At the PET-MAD-S 1.6 (machine-learned potential) level, L12 TiZn3 (Pm-3m) shows a volume per atom of 14.5 Å3/atom. Experiment gives it a volume of 15.20 Å³/atom (diffraction).
At the MACE-MPA-0 (machine-learned potential) level, TiNbMo2 (Imm2) shows a volume per atom of 16.4 Å3/atom.